Calculated properties

PdPb [Pnma, no. 62] by AM05 => density of states within about 0.4 eV of the Fermi level 0.368 states/eV per atom
CaYZn2Ga2 [P-3m1, no. 164], +1% biaxial strain in the (0001) plane by r2SCAN-L => density of states within about 0.2 eV of the Fermi level 0.395 states/eV per atom
ordered Hf0.75Zr0.25Sb0.5As0.5 [P-3m1, no. 164], P-3m1 order with 20% unlike pairs by optPBE-vdW (remark: doubtful: it includes the strain energy of another functional's geometry) => formation energy -0.81 eV per atom
CsBH2F2 [P-4m2, no. 115], Pmm2 order with 67% unlike pairs by HSE06 => computed band gap 6.24 eV
BaVO3 [Pm-3m] by SCAN (remark: doubtful) => magnetic moment 0.20 μB per atom
SrHgS2O8 [R-3] by PBEsol => volume 12.7 Å³ per atom
Hf2TiBi [Cmcm, no. 63] by r2SCAN => volume 22.3 Å³ per atom
chloranil (C6Cl4O2), at 4.5 GPa by SevenNet-l3i5+D3(BJ) (machine-learned potential) (remark: without LO-TO splitting) => highest zone-center phonon 1719 cm⁻¹; vs experiment: C6Cl4O2 (P21/c) at ambient pressure: highest zone-centre phonon 1690 cm⁻¹ (powder, FTIR absorption)